Calculated properties

AgP₂VSe₆ in C2, No. 5, ultrathin sheet, number of layers: 1 / MACE-MPA-0 (machine-learned potential) (remark: doubtful: it includes the strain energy of another functional's geometry) / E_f: -0.27 eV atom⁻¹
Ni₂GeSi (100) surface in P2₁, No. 4, t_film = 4.6 Å / DFT-PBEsol / electron work function: 4.65 eV
Cu₃AgPt₂ (010) surface in Amm2, No. 38, t_film = 3.7 Å / DFT-r2SCAN (remark: doubtful) / average DOS within approximately ±0.2 eV of the Fermi level: 0.527 states/eV per atom
LuYLa₂O₆ (112̄0) surface in P3m1, No. 156, t_film = 3.8 Å / MACE-MPA-0+D3(BJ) (machine-learned potential) / surface energy σ: 1.26 J m⁻²
wurtzite GaAs in P63mc, (11-20) surface, 12.0 Å film / HSE06@PBE / calculated minimum direct energy gap: 1.892 eV; vs measured: bulk GaAs (zincblende, F-43m): band gap = 1.42 eV (300 K, spectroscopic ellipsometry)
CsCl-type RbBr in Pm-3m, (110) surface, 8.6 Å film / DFT-PBEsol (remark: doubtful) / mean distance to the closest neighbouring atom: 3.538 Å / slab thickness d between the centres of the outermost atoms: 5.843 Å / shortest interatomic distance: 3.538 Å
AlSc₄N₅ in C2/m, No. 12, neutral V_{Sc} center (site 1 of 2), periodic cell with 30 atoms / DFT-r2SCAN (remark: doubtful: the moment doesn't fit the electron count, so bands are partly filled on this k-mesh) / net μ_spin per cell: 1.266 Bohr magnetons / largest local magnetic moment (spin contribution): 0.196 Bohr magnetons
indium sulphide (In₂S₃) in R3̄c, No. 167 / DFT-PBEsol / E_f: -0.59 eV atom⁻¹; vs measured: In2S3 (I41/amd): formation enthalpy = -355.6 kJ/mol (298 K)
gallium(II) selenide (GaSe), Hg_{Ga} center in a sheet, 12.5% Hg-doped, at an in-plane biaxial strain of -1% / HSEsol (remark: doubtful: differences from other cells or methods may come from unequal k-meshes, smearings or other settings) / calculated largest eigenvalue gap in the neighborhood of the Fermi level: 2.521 eV / net μ_spin per cell: 0.111 Bohr magnetons / largest local magnetic moment (spin contribution): 0.010 Bohr magnetons
HfSeTe, ultrathin sheet / DFT-PBE / electron work function: 4.72 eV
RbCs₃H₄ in Pm3̄m, No. 221 / optB88-vdW / compression modulus: 11 GPa
Ga₄InP₃As₂ (112̄0) surface in R3m, No. 160, t_film = 4.0 Å / DFT-PBE / mean distance to the closest neighbouring atom: 2.369 Å / slab thickness d between the centres of the outermost atoms: 3.011 Å / shortest interatomic distance: 2.312 Å
SrBaF₄ in R3̄m, No. 166 / PET-MAD-S 1.6 (machine-learned potential) / elastic stiffness c44: 32.08 GPa
cadmium(II) chloride (CdCl₂) in R3̄m, No. 166, ultrathin sheet, 4L / PBE+D3(BJ) / ionization potential (IP): 7.94 eV
body-centered tetragonal lithium nitridoborate, C_{N} center, substituted fraction x = 1/8 / DFT-PBEsol / calculated energy separation between the highest filled and lowest empty states: 0.057 eV
W₃SeS₅, ultrathin sheet / DFT (LDA) (remark: doubtful: it includes the strain energy of another functional's geometry) / mixing enthalpy ΔH_mix with respect to WSe₂ and WS₂ in the same 2D structure: -0.464 meV per atom
Ni2PI in Pmn21 / MACE-MPA-0 (machine-learned potential) / mean atomic volume: 19.0 Å^3/atom
6H-zinc(II) sulfide (101̄0) surface, t_film = 7.8 Å / DFT-PBE / surface energy σ: 0.73 J m⁻²
SnPb2CGe2 in P3m1, neutral Sn vacancy, 24-atom cell / DFT-PBE / maximum change in position of a host atom: 2.636 Å
potassium aluminum tetrafluoride (KAlF₄) in I4̄m2, No. 119, (100) slab, t_film = 18.3 Å / r2SCAN+rVV10 / surface energy σ: 0.30 J m⁻²
CuBa₂O₂Br in R3̄m, No. 166, neutral V_{O} center, 24-atom simulation cell, with respect to the elemental phases / WC (remark: doubtful: it includes the strain energy of another functional's geometry) / formation energy: 5.06 eV
WMoTe4 in P-6m2, In substituting for Mo, 1 in 4 / rev-vdW-DF2 / ΔE_sub: 2.71 eV
YAg (110) surface in Pm3̄m, No. 221, t_film = 10.1 Å / DFT-r2SCAN / mean distance to the closest neighbouring atom: 3.011 Å / slab thickness d between the centres of the outermost atoms: 7.699 Å / shortest interatomic distance: 2.990 Å
antimony (Sb) in Im3̄m, No. 229 / r2SCAN+SOC (remark: doubtful) / average DOS within approximately ±0.4 eV of the Fermi level: 0.599 states/eV per atom